With PBEsol+U, we obtain for pyrochlore Mn2Sc2O7 a position of the strongest infrared absorption band of 613 cm^-1, an intensity of the strongest IR band of 4052 km/mol, a ΣI_IR of 12442 km/mol and a frequency of the highest polar LO mode of 727 cm^-1.

With DFT-r2SCAN, we obtain for tetragonal Zn2SnS4 [I-42m] (at 300 K) a phonon thermal conductivity in the a direction inside one 100 nm grain of 3.7 W m⁻¹ K⁻¹, a lattice contribution to the thermal conductivity along b within one grain of size 100 nm of 3.7 W m⁻¹ K⁻¹ and an intragranular κ_lat along the c axis (grain size 100 nm) of 5.8 W m⁻¹ K⁻¹.

With DFT-r2SCAN, we obtain for orthorhombic CaPtO3 [Pnma] an average on-site force constant of Ca of 150 N/m, an average on-site force constant of Pt of 556 N/m and an average on-site force constant of O of 208 N/m.

With DFT-r2SCAN, we obtain for rhombohedral NaBa3BiO6 [R-3c] (remark: without LO-TO splitting) an ω_max(Γ) of 555 cm^-1.

Calculations on ThCr2Si2-type LaCo2P2 with DFT-r2SCAN yield a magnetization M of 0.0 Bohr magnetons per atom. Experiment gives it a net moment of 0.184 μB/atom (at 2 K, from Arrott plots of the magnetisation, on a single crystal).

Calculations on trigonal Ni15Ti4O24 [P-3m1] with r²SCAN+U yield a Ni-projected mean phonon frequency of 239 cm^-1, a Ti-projected mean phonon frequency of 364 cm^-1 and an O-projected mean phonon frequency of 445 cm^-1.

Calculations on SrDy2S4 [Pnma] with DFT-r2SCAN (remark: 4f levels left out) yield an E_hull of 0.0 meV atom⁻¹ and a mass per unit volume of 5.23 g/cm^3. As measured, SrDy2S4 (Pnma) has a density of 5.29 g/cm³ (CaFe2O4 type, X-ray density).

With DFT-r2SCAN, we obtain for monoclinic Nb3O7F [Cm] (remark: signs depend on the cell's orientation) a r31 Pockels coefficient of -0.18 pm/V, a r53 Pockels coefficient of -0.16 pm/V, a r62 Pockels coefficient of -0.09 pm/V and a r21 Pockels coefficient of -0.01 pm/V.